{"formula": "Mn3B4", "sg": "Immm", "xc": "phonons alone in PBEsol, with the spins held in order, at 300 K", "electron mean free path due to electron-phonon scattering at 300 K [nm]": 3.2, "ρph(300 K) [micro-ohm cm]": 33.83, "observed": "resistivity = 62 μΩ cm (293 K)"}
{"formula": "γ′-Fe₃PdN", "xc": "phonons alone in PBEsol, with the spins held in order, at 300 K", "electron mean free path due to electron-phonon scattering at 300 K [nm]": 5.5, "ρph(300 K) [micro-ohm cm]": 30.99}
{"formula": "MgCu2-type ScFe₂", "xc": "phonons alone in PBEsol, with the spins held in order, at 300 K", "electron mean free path due to electron-phonon scattering at 300 K [nm]": 7.2, "ρph(300 K) [micro-ohm cm]": 20.83}
{"formula": "epsilon carbide (Fe₃C)", "xc": "phonons alone in PBEsol, with the spins held in order, at 300 K", "electron mean free path due to electron-phonon scattering at 300 K [nm]": 5.2, "ρph(300 K) [micro-ohm cm]": 25.05, "observed": "Fe3C (Pnma): resistivity = 100 μΩ cm (polycrystal, 295 K)"}